How well do first-principles methods describe C8H6Br2CdN4 (Cmcm)?

Volume. Calculations give 12.89 Å³/atom with r2SCAN+rVV10. In the lab it is 13.17 Å³/atom (223 K, diffraction).